crystal, space group, theory, density [g/cm3], average distance from each atom to its closest neighbor [Å], a-axis lattice constant [Å], c lattice constant [Å], ⟨d⟩ from the Sn site to its 4 NNs [Å], lab value
Tl2CdSnTe4, I-42m, GGA-PBE, 6.917, 3.034, 8.691, 7.311, 2.815, a = 8.425 Å